Calculated properties

According to LDA, Zn$_3$Al$_5$ in Cmmm, No. 65 has a cell volume per atom of 15.1 A^3/atom.
According to r2SCAN, Ca$_3$GeF$_2$ in Cmcm, No. 63 has a calculated density of 2.976 g/cc, an average nearest-neighbour interatomic distance of 2.430 angstrom, a lattice parameter along the a axis of 8.766 angstrom, a unit cell dimension b of 11.68 angstrom, a c of 5.034 angstrom and a mean distance d$_{avg}$ of the 8 nearest atoms from the Ge site of 3.261 angstrom.
According to r2SCAN, TaPt$_2$ in Immm, No. 71 has a calculated band gap of 0.00 eV.
At the PBE0 level, AgInI4 in I-4 shows a calculated band gap of 3.86 eV.
According to PET-OMat-S (machine-learned potential), YCo$_2$Si$_2$ in I4/mmm, No. 139 (remark: without LO-TO splitting) has a top zone-centre optical mode of 414 cm⁻¹.
According to DD-r2SCANH, Cs$_2$KNb$_3$O$_9$ in P3m1, No. 156 has a calculated band gap of 4.96 eV.
At the SCAN level, Ba$_2$TeSe$_2$S in P1, No. 1 (remark: doubtful: it includes the strain energy of another functional's geometry) shows a mixing energy relative to Ba$_2$Se$_3$S and Ba$_2$Te$_3$S in the P1 structure of 0.812 meV atom⁻¹.
At the HSE06 level, Nb3Pd in Pm-3n shows a Poisson's ratio ν$_H$ in the Hill approximation of 0.317, a v$_L$ (polycrystal) of 5.824 km/s, a polycrystalline shear wave velocity of 3.017 km/s and a θ$_D$^el of 389.9 K.
According to r2SCAN+D3(BJ), TiHf$_3$SSe$_7$ in P3m1, No. 156 has a calculated density of 6.718 g/cc, an average nearest-neighbour interatomic distance of 2.618 angstrom, a lattice parameter along the a axis of 3.690 angstrom, a c of 24.48 angstrom and a mean distance d$_{avg}$ of the 6 nearest atoms from the Hf site of 2.637 angstrom.
At the TM level, HfNbPd$_4$ in Pmmm, No. 47 shows an electronic DOS in a window of about ±0.2 eV centered on the Fermi energy of 0.459 states/eV per atom.
According to r2SCAN, BaSrNb$_2$O$_6$ in Fm-3m, No. 225 (under 7.5 GPa) has an electronic DOS in a window of about ±0.2 eV centered on the Fermi energy of 0.232 states/eV per atom.
According to PBEsol, Mg4AgPt3Sb4 in P-43m has a cell volume per atom of 21.1 A^3/atom.
According to r2SCAN+D3(BJ)-ATM, Lu$_4$Se$_3$O$_4$ in Amm2, No. 38 has an average electron effective mass of 0.13 m0.
According to HSE06, LaSc$_3$S$_4$ in Pm-3m, No. 221 (+1.5% isotropic strain within the (001) plane) has a cell volume per atom of 20.4 A^3/atom.
At the TASK level, PbLaO$_2$Br in I4mm, No. 107 shows an average electron effective mass of 0.53 m0.
At the rVV10 level, zinc indium selenide in R3m, No. 160 shows a calculated band gap of 0.00 eV. As measured, ZnIn2Se4 (phase not stated) has a band gap of 1.82 eV (single crystal, photoelectric measurements).
According to r2SCAN, Rb$_3$TlCl$_4$ in I4/mmm, No. 139 (-1.5% isotropic strain within the (100) plane) (remark: without LO-TO splitting) has a top zone-centre optical mode of 145 cm⁻¹.
According to SevenNet-0+D3(BJ) (machine-learned potential), Cd$_4$Hg$_2$Se$_2$TeS$_3$ in C2, No. 5 has a cell volume per atom of 28.1 A^3/atom.
According to HSE06, AgScGeO4 in I-4, No. 82 has a lattice parameter along the a axis of 5.280 angstrom, a c of 8.315 angstrom, a calculated density of 4.147 g/cc and an average nearest-neighbour interatomic distance of 1.878 angstrom.
According to r2SCAN, Zn$_2$GeSiAs$_4$ in I-4, No. 82 (remark: without LO-TO splitting) has a top zone-centre optical mode of 384 cm⁻¹.
At the r2SCAN+rVV10 level, ZnTlAlSe$_2$STe in P1, No. 1 shows a directionally averaged hole effective mass (harmonic mean) of 0.293 m0 and a mixing energy relative to ZnTlAlSe$_3$Te and ZnTlAlS$_3$Te in the P1 structure of -1.994 meV atom⁻¹.
At the LDA level, D019 Fe$_3$Sn in P6$_3$/mmc, No. 194 (strained +3.6% in shear between [11-20] and [0001]) shows an electronic DOS in a window of about ±0.2 eV centered on the Fermi energy of 0.645 states/eV per atom, a degree of spin polarisation around E$_F$ of -20.07 % and a highest spin magnetic moment among all atomic sites of 2.538 Bohr magnetons. In experiments on unstrained Fe3Sn (P63/mmc), the ordered moment is 2.27 μB (single crystal, for Fe, 2 K, SQUID saturation magnetisation per Fe).
At the r2SCAN level, LaScSbTe in R3m, No. 160 (using the LaYSbTe cell parameters) shows an average nearest-neighbour interatomic distance of 3.097 angstrom and a mean distance d$_{avg}$ of the 6 nearest atoms from the Sc site of 3.068 angstrom.
According to HSE06, CoAuIn4 in P4/mmm has a min. optical phonon freq. at Γ (imag. as negative) of 75.52 cm⁻¹.